{"compound": "NiCu₂", "space_group": "Immm", "system": "(100) slab, 3.7 Å film", "method": "DFT (PBEsol)", "work function [eV]": 4.60}
{"compound": "NiAs-type SnCu", "space_group": "P6₃/mmc", "system": "(10-10) slab, 3.5 Å film", "method": "DFT (PBE)", "work function [eV]": 4.08}
{"compound": "cubic ZnSe", "system": "(110) slab, 16.2 Å film", "method": "DFT (PBE)", "mean distance to the nearest neighbour [Å]": 2.450, "distance between the film's outermost nuclei [Å]": 14.53, "shortest distance between two atoms [Å]": 2.413}
{"compound": "Mg₃SeTe₂", "space_group": "P6₃mc", "system": "(10-10) slab, 3.9 Å film", "method": "HSE06@PBE", "calculated smallest direct gap [eV]": 3.404}
{"compound": "ScTaC₂", "space_group": "R-3m", "system": "(11-20) slab, 7.9 Å film", "method": "DFT (PBE)", "work function [eV]": 3.94}
{"compound": "Li12Cl9IBr2", "space_group": "C2/m", "method": "DFT (PBE)", "hole mass (harmonic mean over directions) [m_e]": 0.794, "energy of mixing from Li4Cl3Br and Li4Cl3I in the R-3m structure [meV/atom]": 1.155}
{"compound": "Mg₅CdO₆", "space_group": "C2/m", "system": "Va_Mg× (site 1 of 3), 24-atom cell", "method": "DFT (PBEsol)", "net spin moment of the cell [μB]": 2, "largest spin moment on one atom [μB]": 0.303}
{"compound": "WMoSe3Te", "space_group": "P3m1", "system": "Ta substituting for W, 1 in 4", "method": "r²SCAN+D3(BJ)", "substitution energy [eV]": -0.70}
{"compound": "HfTe₂", "space_group": "P-3m1", "system": "Va_Hf×, 27-atom cell, Hf-rich", "method": "DFT-LDA", "remark": "doubtful: it includes the strain energy of another functional's geometry", "formation energy [eV]": 4.12}
{"compound": "Ti2SiGeO8", "space_group": "Immm", "system": "neutral Ti vacancy, 36-atom cell", "method": "HSEsol", "calculated widest gap near the Fermi level [eV]": 1.701, "calculated gap between filled and empty levels [eV]": 0.000, "net spin moment of the cell [μB]": 4, "largest spin moment on one atom [μB]": 0.705}
{"compound": "ordered Hf₀.₅Zr₀.₅", "space_group": "P-6m2", "system": "(11-20) slab, 4.8 Å film", "method": "WC", "density of states within about 0.2 eV of the Fermi level [states/eV per atom]": 1.254}
{"compound": "Co₃Ge₂", "space_group": "P-6m2", "system": "(11-20) slab, 5.8 Å film", "method": "DFT (PBE)", "density of states within about 0.2 eV of the Fermi level [states/eV per atom]": 1.093, "spin polarisation near the Fermi level [%]": -51.59, "largest spin moment on one atom [μB]": 1.101}
{"compound": "WGeSi", "space_group": "I4mm", "system": "Ge_Si×, 27-atom cell, from the pure elements", "method": "PET-OMat-S (machine-learned potential)", "formation energy [eV]": 0.56}
{"compound": "NbP", "space_group": "I4₁md", "method": "DFT (PBE)", "remark": "doubtful: it includes the strain energy of another functional's geometry", "formation energy [eV/atom]": -1.03}
{"compound": "Sn₂Si₂Ge₃C", "space_group": "Cm", "method": "DFT (r2SCAN)", "density of states within about 0.2 eV of the Fermi level [states/eV per atom]": 0.153}
{"compound": "3R-MoSe2", "space_group": "R3m", "system": "sheet, 4 layers", "experimental value": "MoSe2 (3-layer polytype, R3m): optical gap 1.4 eV (nanostructure, 2 layers, 4 K, photoluminescence)", "method": "HSE06@PBE", "calculated band gap [eV]": 1.43}
{"compound": "ordered Sn₀.₅Ge₀.₂₅Si₀.₂₅", "space_group": "P3m1", "system": "(11-20) slab, 6.4 Å film, hydrogen-capped", "method": "DFT (PBE)", "calculated band gap [eV]": 1.54}
{"compound": "W₃Ag₂", "space_group": "Fmmm", "system": "(010) slab, 6.7 Å film", "method": "AM05", "work function [eV]": 4.47}
{"compound": "ordered Hf₀.₅Zr₀.₅O₂", "space_group": "I4₁/a", "method": "DFT (PBEsol)", "calculated smallest direct gap [eV]": 4.309}
{"compound": "HfNF", "space_group": "F-43m", "system": "(110) slab, 16.3 Å film", "method": "DFT (PBEsol)", "ionization energy [eV]": 5.03}
{"compound": "InGaPSb", "space_group": "P3m1", "system": "(11-20) surface, 4.2 Å film", "method": "DFT-LDA", "electron affinity [eV]": 3.91}
{"compound": "NiFe", "space_group": "P-6m2", "system": "(11-20) slab, 4.9 Å film", "method": "DFT (PBE)", "density of states within about 0.2 eV of the Fermi level [states/eV per atom]": 0.969, "spin polarisation near the Fermi level [%]": -68.01, "largest spin moment on one atom [μB]": 3.067}
{"compound": "In2SeS", "space_group": "P-3m1", "method": "r²SCAN+D4", "lowest optical phonon at the zone centre (negative if imaginary) [cm⁻¹]": 18.04}
{"compound": "NaO₃Cl", "space_group": "P2₁/m", "system": "(001) slab, 6.2 Å film", "method": "revTPSS", "remark": "doubtful: it includes the strain energy of another functional's geometry", "surface energy [J/m2]": 0.06}